Computed values

* orthorhombic LuB3O6 (Ibam, no. 72): r²SCAN+rVV10 volume per atom 9.4 Å³/atom
* orthorhombic LaAu3TlIn3 (Pmm2, no. 25): DFT (r2SCAN) volume per atom 24.3 Å³/atom
* B1 lithium hydride: DFT (r2SCAN) volume per atom 8.0 Å³/atom; vs lab value: volume = 8.16 Å³/atom (diffraction)
* monoclinic LiCrSnSe4 (P2/m, no. 10): r²SCAN+rVV10 volume per atom 22.3 Å³/atom
* tetragonal LiMoSi (P4/nmm, no. 129): DFT-PBEsol volume per atom 15.9 Å³/atom
* Mo2Os (Cmcm): DFT (r2SCAN) volume per atom 15.3 Å³/atom
* monoclinic ZnIn2SeS3 (P2_1/m, no. 11): DFT (r2SCAN) volume per atom 24.6 Å³/atom
* MgZnP2 (P4/mmm): DFT (r2SCAN) volume per atom 17.3 Å³/atom
* spinel ZnSc2O4: DFT (r2SCAN) volume per atom 11.9 Å³/atom
* rhombohedral NaNiCu3As2 (R3m, no. 160): DFT (r2SCAN) volume per atom 15.8 Å³/atom
* orthorhombic CsCdP (Cmcm, no. 63): hybrid DFT (HSE06) volume per atom 38.7 Å³/atom
* AgCu2PSe3S (Pmn21): DFT (r2SCAN) volume per atom 20.9 Å³/atom
* rhombohedral InGeTe3 (R-3, no. 148): r²SCAN+rVV10 volume per atom 31.8 Å³/atom
* Li2SbO(BO3) (Cc): DFT (r2SCAN) volume per atom 13.9 Å³/atom
* sulvanite-type Cu3NbS4 (P-43m): hybrid DFT (HSE06) volume per atom 21.5 Å³/atom; vs lab value: volume = 20.80 Å³/atom (294 K, diffraction)
* hexagonal Cs2KBi (P6_3/mmc, no. 194): DFT (r2SCAN) volume per atom 53.5 Å³/atom
* hexagonal InTeI (P6_3mc, no. 186): r²SCAN+rVV10 volume per atom 39.7 Å³/atom; vs lab value: InTeI (P21/c): volume = 38.96 Å³/atom (diffraction)
* Bi2HfWO8 (C2): DFT (r2SCAN) volume per atom 19.2 Å³/atom
* MnGa2Se4 (I-4): r²SCAN+rVV10 volume per atom 24.6 Å³/atom; vs lab value: volume = 24.76 Å³/atom (diffraction)
* rhombohedral Mg2ScSbO6 (R3, no. 146): DFT (r2SCAN) volume per atom 11.1 Å³/atom
* cubic NaWO3 (Im-3, no. 204): DFT (r2SCAN) volume per atom 11.5 Å³/atom; vs lab value: NaWO3 (Pm-3m): volume = 11.41 Å³/atom (diffraction)
* orthorhombic LiMoO3 (Pnma, no. 62): DFT-PBEsol volume per atom 10.2 Å³/atom
* tetragonal MgNi2As2 (I4/mmm, no. 139): DFT (r2SCAN) volume per atom 15.4 Å³/atom
* rhombohedral LuInO3 (R-3, no. 148): r²SCAN+rVV10 volume per atom 13.1 Å³/atom